crystal, symmetry, case, experiment, functional, volume per atom [Å³/atom]
chalcopyrite CuInS2, I-42d, -1% biaxial strain in the (001) plane, unstrained CuInS2 (I-42d): volume = 21.22 Å³/atom (diffraction), PET-MAD-S 1.6 (machine-learned potential), 21.1
Hf2Zr5N7, C2/m, -, -, DFT-PBE, 12.1
tetragonal ordered Cs0.5K0.5PbCl3, #123, -, -, DFT-PBEsol, 35.2
tetragonal ordered Sn0.5Ge1.5Hf, #119, -, -, DFT-PBE, 29.1
orthorhombic O8Si2SnZr, #71, -, -, DFT-PBEsol, 10.1
NaOH, R3m, -, NaOH (P21/m): volume = 10.98 Å³/atom (diffraction), PBEsol+D3, 9.5
rhombohedral AgAuCd6, #166, -, -, DFT-PBE, 20.8
HfTi2TaSi4, Pmmm, at 4 GPa, -, DFT-PBEsol, 14.8
Heusler Ru2SnTi, -, -, -, DFT (LDA), 14.7
rhombohedral C5GePb4, #160, -, -, DFT (LDA), 17.6
PtFeNi6, Fm-3m, -, -, PET-OMat-S (machine-learned potential), 11.6
triclinic ordered Na2MgSe0.5S1.5, #1, -, -, SevenNet-l3i5 (machine-learned potential), 26.1
orthorhombic Cu3Ni, #65, at 3 GPa, -, EAM (force field), 11.6
rhombohedral Au4SbSn, #146, at 4 GPa, -, DFT-r2SCAN, 20.0
BaCd2P2, P-3m1, -2.4% biaxial strain in the (0001) plane, -, PBE+D3(BJ), 24.6
rhombohedral BiLi2NbO6, #146, +2.4% biaxial strain in the (0001) plane, -, MACE-MPA-0 (machine-learned potential), 13.0
cubic Ag4Mg3Sc, #229, -, -, PET-OMat-S (machine-learned potential), 19.3
Sc2InAlO6, R3, R3 order with 100% unlike pairs, -, SevenNet-l3i5 (machine-learned potential), 11.4
orthorhombic Mo3N2Ti, #44, +2% biaxial strain in the (001) plane, -, DFT-PBE, 12.3
HVO2, Cmcm, -, -, PET-OMat-S (machine-learned potential), 9.2
tetragonal Ga2NiTa, #139, -, -, DFT-PBEsol, 14.5
demicheleite-(Br) (BiSBr), Pnma, +2.4% uniaxial strain along [010], unstrained BiSBr (Pnma): volume = 26.00 Å³/atom (diffraction), PET-OMat-S+D3(BJ) (machine-learned potential), 27.0
Ca3In, Fm-3m, -, -, DFT-PBE, 32.8
trigonal ordered Ga0.5Al0.5As0.5Sb0.5, #156, -2% biaxial strain in the (0001) plane, -, DFT (LDA), 24.1